Calculated properties

We ran BEEF-vdW on CdS5Sn5Te (Cm) and found that its calculated band gap E_g is 0.8 eV.

When As2GaIn5Sb4 (Cm) is calculated with PBEsol, the calculated band gap E_g is 0.0 eV.

When the (010) face of In2Sn2Sr3 (Immm) (film 9.8 angstroms in thickness) is calculated with PBEsol, the calculated band gap E_g is 0.0 eV.

We ran r2SCAN+rVV10+SOC on a two-dimensional structure of AsSnTe3 (R3m) (3-layer) and found that its calculated band gap E_g is 0.0 eV.

When KPbRb3SnZn2 (Pm) is calculated with HSE06, the calculated band gap E_g is 0.6 eV.

When the (110) face of GaTi3Zn2 (P4/mmm) (film 5.9 angstroms in thickness) is calculated with HSE06, the calculated band gap E_g is 0.0 eV.

When the (11-20) surface of CaCu2S2 (P-3m1) (11.5 Å film) is calculated with HSE06, the calculated band gap E_g is 2.3 eV.

We ran HSE06 on the (110) face of Au4Cu5Ni (P4/mmm) (film 8.2 angstroms in thickness) and found that its calculated band gap E_g is 0.0 eV.

We ran HISS on the (101) face of Nb4Sn3 (I4/mmm) (film 3.5 angstroms in thickness) and found that its calculated band gap E_g is 0.0 eV.

When the (100) face of Co2Rh (P4/nmm) (film 10.3 angstroms in thickness) is calculated with PBEsol, the calculated band gap E_g is 0.0 eV.

When Sb2Se4SnTe (P1) is calculated with SCAN0, the calculated band gap E_g is 2.7 eV.

When the (001) face of F3Sn (Fm-3m) (film 8.7 angstroms in thickness) is calculated with GLLB-SC, the calculated band gap E_g is 6.0 eV.

We ran HSE06 on the (11-20) face of ordered LaIn0.25Ga0.75 (R-3m) (film 13.3 angstroms in thickness) and found that its calculated band gap E_g is 0.0 eV.

When the (101) face of In2PdSn4Sr2 (I4/mmm) (film 22.7 angstroms in thickness) is calculated with HSE06, the calculated band gap E_g is 0.0 eV.

We ran vdW-DF2 on Bi2SY3 (P-3m1) and found that its calculated band gap E_g is 0.0 eV.

When Mo3Ta2 (P4/mmm) is calculated with HSE06, the calculated band gap E_g is 0.0 eV.

When the (110) surface of Y3Cu4Zn2 (C2/m) (3.9 Å film) is calculated with HSE06, the calculated band gap E_g is 0.0 eV.

We ran PBEsol on the (11-20) face of ordered Cd0.5Hg0.5Te (P3m1) (film 11.5 angstroms in thickness) and found that its calculated band gap E_g is 1.0 eV.

We ran HSE06 on the (100) surface of TiTa2Ge2 (P4/mbm) (6.7 Å film) and found that its calculated band gap E_g is 0.0 eV.

When Fe3MnNi2Pt6 (C2/m) is calculated with LDA (remark: not the ground state), the calculated band gap E_g is 0.0 eV.

We ran r2SCAN on Au3Pd4 (Immm) and found that its calculated band gap E_g is 0.0 eV.

We ran HSE06 on the (11-20) surface of Zr3C (R-3m) (9.7 Å film) and found that its calculated band gap E_g is 0.0 eV.

We ran HSE06 on the (100) face of Cu2Si2Yb (I4/mmm) (film 7.8 angstroms in thickness) and found that its calculated band gap E_g is 0.0 eV. Experimentally, bulk Cu2Si2Yb (I4/mmm) has a band gap of 0 eV (a metal, no gap).

We ran HISS on the (11-20) face of AgNiPt2 (R-3m) (film 6.8 angstroms in thickness) and found that its calculated band gap E_g is 0.0 eV.

We ran HSEsol on the (11-20) face of Pd3Pt (P-6m2) (film 8.2 angstroms in thickness) and found that its calculated band gap E_g is 0.0 eV.

We ran PBEsol on the (100) face of RhV (Cmmm) (film 8.6 angstroms in thickness) and found that its calculated band gap E_g is 0.0 eV.

When BaCd2 (Imma) is calculated with HSE06, the calculated band gap E_g is 0.0 eV.

We ran TASK on the (100) face of PdRb2Se2 (Immm) (film 7.6 angstroms in thickness) and found that its calculated band gap E_g is 0.7 eV.

When Br2Cs2I2Sn (I4/mmm) is calculated with HSE06, the calculated band gap E_g is 1.8 eV.

We ran HSE06+D3(BJ) on a sheet of Sb6Se4Te5 (C2/m) (2 layers) and found that its calculated band gap E_g is 0.4 eV.

We ran HSEsol on Be2Se3Zn (Cc) and found that its calculated band gap E_g is 3.4 eV.

We ran HSE06 on the (11-20) surface of ScNbC2 (P63/mmc) (4.8 Å film) and found that its calculated band gap E_g is 0.0 eV.